Q: What does DFT-PBE give for stishovite (SiO2) (P42/mnm) (+2.4% shear strain between [001] and [100]) (remark: without LO-TO splitting)?
A: The maximum zone-center phonon frequency (no LO-TO splitting) is 906 cm⁻¹.
In the lab, unstrained SiO2 (P42/mnm) shows a highest zone-centre phonon of 966.2 cm⁻¹ (Raman).

Task: estimate the PET-OMat-S (machine-learned potential) result for copper manganese chloride (CuMnCl4) (Cmmm, No. 65) (remark: doubtful: it relaxed to a cell whose proportions differ from the given one's by over 8%; without LO-TO splitting).
Answer: maximum zone-center phonon frequency (no LO-TO splitting) 292 cm⁻¹